{"formula": "chalcopyrite copper gallium diselenide", "xc": "DFT (r2SCAN)", "lattice parameter a [Å]": 5.609, "experimental value": "a = 5.618 Å"}
{"formula": "orthorhombic barium bromide", "xc": "vdW-DF3-opt2", "lattice parameter a [Å]": 8.199, "b-axis lattice constant [Å]": 4.911, "lattice parameter c [Å]": 9.899, "experimental value": "a = 8.276, b = 4.956, c = 9.919 Å (quoted from Brackett et al., on the paper's own axes)"}
{"formula": "orthorhombic LuFeO3", "sg": "Pnma", "xc": "r2SCANh", "lattice parameter a [Å]": 5.539, "b-axis lattice constant [Å]": 7.553, "lattice parameter c [Å]": 5.189, "experimental value": "a = 5.547, b = 7.565, c = 5.213 Å (diffraction, on the paper's own axes)"}
{"formula": "zinc-blende cadmium selenide", "sg": "F-43m", "xc": "rVV10", "lattice parameter a [Å]": 6.214, "experimental value": "a = 6.05 Å (β (cubic))"}
{"formula": "orthorhombic calcium metagermanate perovskite", "xc": "revTPSS", "lattice parameter a [Å]": 5.318, "b-axis lattice constant [Å]": 7.492, "lattice parameter c [Å]": 5.290, "experimental value": "a = 5.27 Å (single crystal, 295 K, single-crystal XRD, on the paper's own axes)"}
{"formula": "Al3Ni2Ce", "sg": "P6/mmm", "xc": "DFT (LDA)", "lattice parameter a [Å]": 5.187, "lattice parameter c [Å]": 3.954, "experimental value": "a = 5.28, c = 4.04 Å (CaCu5 type superstructure)"}
{"formula": "D023 zirconium trialuminide", "xc": "rVV10", "lattice parameter a [Å]": 4.019, "lattice parameter c [Å]": 17.338, "experimental value": "a = 4.01, c = 17.29 Å (ZrAl3 type (D0_23))"}
{"formula": "B2 ScAl", "sg": "Pm-3m", "xc": "r2SCAN+rVV10", "lattice parameter a [Å]": 3.363, "experimental value": "a = 3.45 Å (CsCl type, 298 K)"}
{"formula": "Ta2Mn3O8", "sg": "I41/a", "xc": "vdW-DF2", "lattice parameter a [Å]": 11.610, "lattice parameter c [Å]": 9.977, "experimental value": "a = 11.213, c = 9.772 Å (100 K, diffraction)"}
{"formula": "NaTl-type lithium aluminide", "xc": "optB88-vdW", "lattice parameter a [Å]": 6.355, "experimental value": "a = 6.38 Å (δ (B32))"}
{"formula": "rhombohedral bismuth triiodide", "sg": "R-3", "xc": "DFT (PBE)", "lattice parameter a [Å]": 7.836, "lattice parameter c [Å]": 23.428, "experimental value": "a = 7.516 Å (BiI3 type)"}
{"formula": "hexagonal close-packed lutetium", "xc": "DFT (PBE)", "lattice parameter a [Å]": 3.507, "lattice parameter c [Å]": 5.461, "experimental value": "a = 3.503 Å"}
{"formula": "ordered In0.5Al0.5P", "sg": "I-42d", "xc": "rVV10", "lattice parameter a [Å]": 5.746, "lattice parameter c [Å]": 11.430}
{"formula": "lithium cesium sulfate", "sg": "Pnma", "xc": "PBE+D3", "lattice parameter a [Å]": 8.691, "b-axis lattice constant [Å]": 5.466, "lattice parameter c [Å]": 9.608, "experimental value": "a = 8.82, b = 5.456, c = 9.456 Å (diffraction, on the paper's own axes)"}
{"formula": "PdGa", "sg": "P213", "xc": "DFT (r2SCAN)", "lattice parameter a [Å]": 4.909, "experimental value": "a = 4.897 Å (295 K, Guinier powder X-ray diffraction)"}
{"formula": "L12 Pt3Y", "sg": "Pm-3m", "xc": "HSE06+D3", "lattice parameter a [Å]": 4.020, "experimental value": "a = 4.075 Å (ordered Cu3Au type)"}
{"formula": "NiYC2", "sg": "Amm2", "xc": "optB86b-vdW", "lattice parameter a [Å]": 3.572, "b-axis lattice constant [Å]": 4.500, "lattice parameter c [Å]": 5.991, "experimental value": "a = 3.573, b = 4.508, c = 6.035 Å (orthorhombic CeNiC2-type, Amm2 setting, powder XRD, on the paper's own axes)"}
{"formula": "CuSe3Br", "sg": "Pmna", "xc": "optB88-vdW", "lattice parameter a [Å]": 14.546, "b-axis lattice constant [Å]": 4.591, "lattice parameter c [Å]": 7.697, "experimental value": "a = 14.363, b = 4.488, c = 7.696 Å (diffraction, on the paper's own axes)"}
{"formula": "spinel mercury chromium selenide", "xc": "DFT (LDA)", "lattice parameter a [Å]": 10.571, "experimental value": "a = 10.737 Å (cubic spinel, 300 K, X-ray diffraction)"}
{"formula": "SrIn2O4", "sg": "Pnma", "xc": "r2SCAN+rVV10", "lattice parameter a [Å]": 9.809, "b-axis lattice constant [Å]": 3.267, "lattice parameter c [Å]": 11.494, "experimental value": "a = 9.809, b = 3.265, c = 11.449 Å (diffraction, on the paper's own axes)"}
{"formula": "V2MnO4", "sg": "Fd-3m", "xc": "revTPSS", "lattice parameter a [Å]": 8.450, "experimental value": "a = 8.52 Å (cubic spinel, 298 K)"}
{"formula": "Hg6Cs2S7", "sg": "P42nm", "xc": "PBE0", "lattice parameter a [Å]": 14.180, "lattice parameter c [Å]": 4.211, "experimental value": "a = 13.958, c = 4.159 Å (tetragonal)"}
{"formula": "IrSb3", "sg": "Im-3", "xc": "DFT (r2SCAN)", "lattice parameter a [Å]": 9.331, "experimental value": "a = 9.253 Å"}
{"formula": "marcasite-type osmium diphosphide", "xc": "r2SCAN+rVV10", "lattice parameter a [Å]": 5.095, "b-axis lattice constant [Å]": 5.900, "lattice parameter c [Å]": 2.933, "experimental value": "a = 5.084, b = 5.874, c = 2.904 Å (single crystal, 120 K, single-crystal X-ray diffraction, on the paper's own axes)"}
{"formula": "monoclinic tungsten(VI) oxide", "sg": "P21/c", "xc": "PBE+D3", "remark": "D3 may have made this false", "lattice parameter a [Å]": 7.418, "b-axis lattice constant [Å]": 7.631, "lattice parameter c [Å]": 10.865, "lattice angle β [degrees]": 132.99, "experimental value": "a = 7.297, b = 7.528, c = 7.68 Å (monoclinic, powder, P21/n setting, XRD Rietveld refinement, on the paper's own axes)"}
{"formula": "BiAgP2S6", "sg": "P-1", "xc": "r2SCANh", "lattice parameter a [Å]": 6.447, "b-axis lattice constant [Å]": 7.354, "lattice parameter c [Å]": 9.802, "unit cell angle ∠(b, c) [degrees]": 93.92, "lattice angle β [degrees]": 90.26, "lattice angle γ [degrees]": 96.01, "experimental value": "a = 6.383, b = 7.144, c = 9.537 Å (single crystal, 298 K, single-crystal X-ray diffraction, on the paper's own axes)"}
{"formula": "Bi3O4Cl", "sg": "C2/c", "xc": "optB88-vdW", "lattice parameter a [Å]": 19.387, "b-axis lattice constant [Å]": 5.720, "lattice parameter c [Å]": 5.729, "lattice angle β [degrees]": 106.98}
{"formula": "sodium beta-alumina (NaAl11O17)", "xc": "HSE06+D3", "lattice parameter a [Å]": 5.556, "lattice parameter c [Å]": 22.392, "experimental value": "a = 5.58, c = 22.45 Å (β-alumina)"}
{"formula": "K3CdB5O10", "sg": "P21/c", "xc": "vdW-DF2", "lattice parameter a [Å]": 7.656, "b-axis lattice constant [Å]": 19.392, "lattice parameter c [Å]": 8.505, "lattice angle β [degrees]": 119.64}
{"formula": "chalcopyrite silver aluminium sulfide", "xc": "RPBE", "lattice parameter a [Å]": 5.836, "lattice parameter c [Å]": 10.577, "experimental value": "a = 5.72, c = 10.13 Å (chalcopyrite)"}
{"formula": "V2Ta Laves phase", "sg": "Fd-3m", "xc": "vdW-DF2", "lattice parameter a [Å]": 7.241, "experimental value": "a = 7.16 Å (diffraction)"}
{"formula": "pyrite-type manganese ditelluride", "xc": "hybrid DFT (HSE06)", "lattice parameter a [Å]": 6.986, "experimental value": "a = 6.94 Å (cP12)"}